Computed values

* InGaO3 (No. 8), -0.8% biaxial strain in the (010) plane: PET-MAD-S 1.6 (machine-learned potential) average volume per atom 12.0 Å³/atom; vs experimental value: unstrained InGaO3 (P63/mmc): volume = 11.42 Å³/atom (diffraction)
* Pt2ZrTiS8, sheet: LAK hole effective mass mh* harmonically averaged over directions 0.657 mₑ